Computed values

In2Au in Fm-3m, cubic (at 4 GPa) was studied in PBE, where its average volume per atom equals 23.4 A^3/atom. As measured, In2Au (Fm-3m) at ambient pressure has a volume of 22.91 Å³/atom (diffraction). Within r2SCAN, Cu3Ni in P-6m2, hexagonal is found to have an average volume per atom of 11.1 A^3/atom.